Computed values

With DFT-PBEsol, we obtain for NiPd2In3 (P-3m1) (remark: without LO-TO splitting) a top zone-centre optical mode of 169 cm-1.

Calculations on Bi3SbS3Te3 (Pm) with SevenNet-0+D3(BJ) (machine-learned potential) (remark: without LO-TO splitting) yield a top zone-centre optical mode of 211 cm-1.

With DFT-PBEsol, we obtain for Sr3Ti2PbO9 (P-3m1) (remark: without LO-TO splitting) a top zone-centre optical mode of 799 cm-1.

With PET-OMat-S (machine-learned potential), we obtain for magnesium oxide (MgO) (P3m1) (remark: without LO-TO splitting) a top zone-centre optical mode of 649 cm-1. Measurements on MgO (rocksalt, Fm-3m) find a highest zone-centre phonon of 396 cm⁻¹ (single crystal, 300 K, infrared spectroscopic ellipsometry).

With DFT-PBEsol, we obtain for M-type lutetium tantalate ((001) in-plane biaxial strain of -1.6%) (remark: without LO-TO splitting) a top zone-centre optical mode of 823 cm-1.

Calculations on ScGaN2 (P2/m) ((100) in-plane biaxial strain of -2.4%) with PET-OMAD-S (machine-learned potential) (remark: without LO-TO splitting) yield a top zone-centre optical mode of 698 cm-1.

Calculations on WNi8 (I4/mmm) with MACE-MPA-0 (machine-learned potential) (remark: without LO-TO splitting) yield a top zone-centre optical mode of 255 cm-1.

Calculations on Au3PSe4 (I-42m) with optPBE-vdW (remark: without LO-TO splitting) yield a top zone-centre optical mode of 294 cm-1.

With DFT (r2SCAN), we obtain for W2AlC (P63/mmc) (-2.25% biaxial strain in the (10-10) plane) (remark: without LO-TO splitting) a top zone-centre optical mode of 715 cm-1.

Calculations on Mg2La2Li2Si3Ge (C2) with DFT-PBEsol (remark: without LO-TO splitting) yield a top zone-centre optical mode of 403 cm-1.

Calculations on In4As2NP (Cm) (at 0.5 GPa) with DFT-PBEsol (remark: without LO-TO splitting) yield a top zone-centre optical mode of 456 cm-1.

Calculations on Au3In (Pm-3m) with hybrid DFT (HSE06) (remark: without LO-TO splitting) yield a top zone-centre optical mode of 132 cm-1.

With hybrid DFT (HSE06), we obtain for InB3As2Sb2 (P-4m2) (on the lattice of InB3P2Sb2) (remark: without LO-TO splitting) a top zone-centre optical mode of 675 cm-1.

With MACE-MPA-0 (machine-learned potential), we obtain for MgYZn2Ga (I-4m2) (in the unit cell of MgYZn2Pb) (remark: without LO-TO splitting) a top zone-centre optical mode of 207 cm-1.

With DFT (r2SCAN), we obtain for Ca2LaS3 (P-3m1) (remark: without LO-TO splitting) a top zone-centre optical mode of 303 cm-1.

Calculations on Pd2AuCu (P4/mmm) with EAM (force field) (remark: without LO-TO splitting) yield a top zone-centre optical mode of 200 cm-1.

With DFT-PBEsol, we obtain for RbAgSb2S4 (C2) (in the unit cell of RbKSb2S4) (remark: doubtful: a control may not isolate what it is meant to, or may not be quite as described; without LO-TO splitting) a top zone-centre optical mode of 321 cm-1.

With DFT (r2SCAN), we obtain for CsMgAs (C2/m) (remark: without LO-TO splitting) a top zone-centre optical mode of 294 cm-1.

Calculations on SrInO6I (P312) (on the lattice of RaInO6I) with GAM (remark: without LO-TO splitting) yield a top zone-centre optical mode of 635 cm-1.

With DFT-PBEsol, we obtain for LiYSSe (R3m) (remark: without LO-TO splitting) a top zone-centre optical mode of 293 cm-1.

With PET-OMAD-S+D3(BJ) (machine-learned potential), we obtain for Al3NP2 (C222) (remark: without LO-TO splitting) a top zone-centre optical mode of 586 cm-1.

Calculations on Ge3S5Se (Cm) ((001) in-plane biaxial strain of +1%) with r2SCAN+rVV10 (remark: without LO-TO splitting) yield a top zone-centre optical mode of 385 cm-1.

With DFT (r2SCAN), we obtain for Zr6WPt (I4/mmm) (at 1.5 GPa) (remark: without LO-TO splitting) a top zone-centre optical mode of 206 cm-1.

With DFT (LDA), we obtain for CuGa4AlTe8 (P-42m) (remark: without LO-TO splitting) a top zone-centre optical mode of 318 cm-1.